Within r2SCAN, zinc-blende indium nitride is found to have an average volume per atom of 16 A^3/atom. In experiments on InN (P63mc), the volume is 15.39 Å³/atom (diffraction). ordered HgS0.5Te0.5 (space group P-4m2) (biaxial ε∥ = +0.5%, (001) plane) was studied in MACE-MPA-0 (machine-learned potential), where its average volume per atom equals 32 A^3/atom. Co5Al2Cu (space group P3m1) was studied in PET-OMat-S (machine-learned potential), where its average volume per atom equals 12 A^3/atom. CaCuVF6 (space group P-31c) was studied in PBE+U, where its average volume per atom equals 14 A^3/atom. Within r2SCAN, ordered PbGe0.25Sn0.75 (space group P2) is found to have an average volume per atom of 37 A^3/atom. Within MACE-MPA-0 (machine-learned potential), cubic potassium hexafluorosilicate (space group Fm-3m) (+3% axial strain in the [111] direction) is found to have an average volume per atom of 16 A^3/atom. When unstrained K2SiF6 (Fm-3m) is measured, the volume is 14.99 Å³/atom (diffraction). Within PBE, tetragonal barium titanate (biaxial ε∥ = +1.5%, (001) plane) is found to have an average volume per atom of 14 A^3/atom. In experiments on unstrained BaTiO3 (P4mm), the volume is 12.86 Å³/atom (diffraction). Within RPBE, TlPbClI2 (space group P4/mmm) is found to have an average volume per atom of 49 A^3/atom. Within PBEsol, Cr3TaCN3 (space group P3m1) (+0.8% axial strain in the [0001] direction) is found to have an average volume per atom of 9 A^3/atom. HfSi3C3Sn (space group Cm) was studied in PET-OMat-S (machine-learned potential), where its average volume per atom equals 15 A^3/atom. Within PBE, W3GeSn5 (space group Fmm2) is found to have an average volume per atom of 19 A^3/atom. Within GFN1-xTB (tight binding), Bi3Se4Br (space group C2/m) is found to have an average volume per atom of 25 A^3/atom. ordered Ge0.125Si0.875 (space group R3m) (-1.5% axial strain in the [0001] direction) was studied in PET-OMat-S (machine-learned potential), where its average volume per atom equals 21 A^3/atom. wurtzite aluminum antimonide (space group P63mc) (biaxial ε∥ = +1.5%, (0001) plane) was studied in PBEsol, where its average volume per atom equals 30 A^3/atom. Experiment gives unstrained AlSb (F-43m) a volume of 28.86 Å³/atom (diffraction). BaPbSn2O6 (space group Cm) was studied in PBEsol (remark: doubtful: it relaxed to a cell whose proportions differ from the given one's by over 8%), where its average volume per atom equals 14 A^3/atom. Within PBEsol, cubic gallium arsenide (biaxial ε∥ = -3%, (001) plane) is found to have an average volume per atom of 22 A^3/atom. Measurements on unstrained GaAs (F-43m) find a volume of 22.59 Å³/atom (diffraction). Within rev-vdW-DF2, CuSn3O4 (space group P4mm) is found to have an average volume per atom of 17 A^3/atom. Ga3P2As (space group I-4m2) was studied in LDA, where its average volume per atom equals 21 A^3/atom. Within SevenNet-0 (machine-learned potential), scheelite-type rubidium pertechnetate (space group I41/a) is found to have an average volume per atom of 20 A^3/atom. As measured, it has a volume of 18.70 Å³/atom (diffraction). ordered InP0.2As0.8 (space group I-4) (biaxial ε∥ = +1%, (001) plane) was studied in r²SCAN+D3(BJ)-ATM, where its average volume per atom equals 28 A^3/atom. Within PBE, ZrTa2C3 (space group Immm) is found to have an average volume per atom of 12 A^3/atom. PtPdSe4 (space group P21/c) (+1% biaxial strain in the (001) plane) was studied in rev-vdW-DF2, where its average volume per atom equals 22 A^3/atom. CrCoAs (space group P4/nmm) (biaxial ε∥ = +3%, (001) plane) was studied in LDA, where its average volume per atom equals 13 A^3/atom. Within PBEsol, SnGeSi4O12 (space group C2) is found to have an average volume per atom of 14 A^3/atom. ordered PbHf0.5Ti0.5O3 (space group P4mm) (+1% axial strain in the [001] direction) was studied in MACE-MPA-0+D3(BJ) (machine-learned potential), where its average volume per atom equals 14 A^3/atom. Sc3RuIr2P3 (space group Amm2) (biaxial ε∥ = -2%, (010) plane) was studied in PET-OMAD-S (machine-learned potential), where its average volume per atom equals 14 A^3/atom. vacancy-ordered double perovskite cesium hexachlorotitanate (external pressure of 6 GPa) was studied in PBE, where its average volume per atom equals 25 A^3/atom. In experiments on Cs2TiCl6 (Fm-3m) at ambient pressure, the volume is 29.64 Å³/atom (diffraction). Within PBE+U, V4O3F9 (space group C2) is found to have an average volume per atom of 14 A^3/atom. Rb4CuSbBr3 (space group P-6m2) was studied in PET-OMat-S (machine-learned potential), where its average volume per atom equals 48 A^3/atom. Within PBEsol, ZrNbP (space group Pnma) (biaxial ε∥ = +2.4%, (001) plane) is found to have an average volume per atom of 17 A^3/atom. Experimentally, unstrained ZrNbP (Pnma) has a volume of 17.08 Å³/atom (diffraction). InGa2PAs2 (space group Imm2) (biaxial ε∥ = -2%, (001) plane) was studied in LDA, where its average volume per atom equals 23 A^3/atom. Within PBE, magnesium metaphosphate (MgP2O6) (space group P42/mnm) is found to have an average volume per atom of 8 A^3/atom.